Al4Ga2Cu2TeS9 (space group P1) / DFT-r2SCAN / ion-clamped dielectric constant (r²SCAN) 6.04
Ba2As (space group R3m) / r2SCAN+rVV10 (remark: the magnetic order is undecided) / highest magnetic moment on any atom 0.05 μ_B / μ_0M_s 0.07 T / absolute value of the spin polarization at E_F 35 %
AlGa3Cu4Te8 (space group C2) / r2SCAN+rVV10 / calculated VBM–CBM gap 0.86 eV [experiment: CuAl0.25Ga0.75Te2 (alloy, I-42d): band gap = 1.34 eV (nanostructure)]
VTaB2 (space group Pbcm) / DFT-r2SCAN / mass per unit volume 10.36 g cm⁻³ / energy relative to competing phases 43 meV/atom / cohesive energy 7.11 eV per atom / DOS at E_F 0.26 per eV per atom
BiMgSbO6 (space group P321) / DFT-HSE06 / calculated minimum vertical gap between the valence and conduction bands 2.41 eV / calculated energy gap including spin-orbit interaction 2.40 eV
thiospinel Rh2FeS4 / DFT-HSE06 / calculated VBM–CBM gap 1.44 eV
Sc2NiAs (space group Cmcm) / DFT-r2SCAN / magnetization M 0.00 Bohr magnetons per atom
PdSrO3 (space group Pnma) / r2SCAN+rVV10 / ΔE_f -1.69 eV per atom